DFT results

compound, symmetry, case, experimental value, method, remark, result
Ti15S28, P312, -, -, r2SCAN+rVV10, -, net moment 0.00 μB per atom
PtZn2O4, Imma, -, -, HSE06, -, calculated least direct gap 2.76 eV; calculated band gap with spin-orbit coupling 2.50 eV; density 8.27 g/cm³; energy above competing phases 12 meV/atom
AuTa3, P4/nmm, "(001) surface plane, slab: large", -, r2SCAN, -, adsorption energy of H by r2SCAN -0.08 eV
In2Ca3S4, P-3m1, -, -, HSE06, -, calculated band gap 1.13 eV
Na8Ba4Mg3ZnP8O32, P-1, -, -, r2SCAN, -, net moment 0.00 μB per atom
TaSnHf2InRb4O12, P3m1, -, -, r2SCAN, -, density 7.23 g/cm³; energy above competing phases 38 meV/atom
GeS2, P3221, -, "GeS2 (amorphous): shear modulus 8.9 GPa, Young's modulus 20 GPa", r2SCAN+rVV10, -, shear modulus 4 GPa; Young's modulus 9 GPa
BiAlSn6O16, P2, -, -, r2SCAN, -, density 7.15 g/cm³; energy above competing phases 47 meV/atom; cohesive energy 4.80 eV/atom
Ca3LiSbO6, R-3c, -, -, HSE06, -, calculated least direct gap 5.81 eV; calculated band gap with spin-orbit coupling 5.48 eV
YKTe2, R-3m, -, -, HSE06, -, calculated least direct gap 3.02 eV; calculated band gap with spin-orbit coupling 1.66 eV
Pa2GeO6, P-1, -, -, r2SCAN+rVV10, -, shear modulus 50 GPa; Young's modulus 130 GPa
HgI2-type ZnCl2, -, -, -, "a hybrid's calculation of manganese's light (HSE06 ΔSCF on r2SCAN+U's structure, scaled to measurement)", -, energy of Mn²⁺'s emission 2.32 eV
Cu2La2Se3S, P21, -, -, r2SCAN, -, net moment 0.00 μB per atom
Ta5B2C4, P-6m2, -, -, r2SCAN, -, energy of formation -0.69 eV per atom
Ta5B6, Cmmm, (101) surface, -, r2SCAN, -, work function 4.29 eV
NaGdZn6Ni8(CN)32, I-4, -, -, r2SCAN, the magnetic order is undecided, largest atomic moment 6.86 μB; magnetisation 0.05 T; lead of parallel spins over the best other order 0.0 meV per magnetic atom
Ba24HgHf5O36, P1, -, -, r2SCAN0, -, density 6.81 g/cm³; energy above competing phases 87 meV/atom
Zn4Sb2Te3, P2221, -, -, r2SCAN+rVV10, -, shear modulus 23 GPa; Young's modulus 59 GPa
Sn6HfO8, R-3, -, -, r2SCAN, -, energy of formation -1.79 eV per atom
NbZrN2, P4/nmm, (001) surface plane, -, r2SCAN, -, work function 2.11 eV
OsAsP, Pmn21, elements: metals, -, r2SCAN, -, energy of the cheapest swap of two unlike atoms 6.36 eV
Ta2O5, Pnma, -, -, r2SCAN, -, bulk modulus 118 GPa
KH2PO4, Fdd2, -, KH2PO4 (I-42d): optical gap 7.0 eV (approximate one-photon absorption edge), HSE06, -, calculated band gap 7.42 eV
PaBe4N4, I41/amd, -, -, r2SCAN, -, volume 9.3 Å³ per atom
BiAlNb6, Pmma, -, -, r2SCAN, -, volume 19.7 Å³ per atom
MnFe2HfSbP6O24, P1, -, -, r2SCAN+U, -, shear modulus 37 GPa; Young's modulus 99 GPa
CdHgCuTe3, C2/m, -, -, r2SCAN+rVV10, -, energy of formation -0.15 eV per atom
V3NiO9, P-1, -, -, HSE06, -, calculated least direct gap 2.32 eV
Al4BeB2O10, Pc, interstitial H atom, -, r2SCAN, -, binding energy of one added H atom -3.49 eV; volume that one added H atom takes up 3.7 Å³; change of the cell's net moment with one H atom added 1 μB
PrCo4B, P6/mmm, -, volume 13.02 Å³/atom (diffraction), r2SCAN, -, volume 13.0 Å³ per atom
SnMn2O6, Pbcn, (110) surface plane, -, r2SCAN, -, surface energy 1.45 J/m²
Al4In8SbAs11, P1, -, -, r2SCAN+rVV10, -, net moment 0.00 μB per atom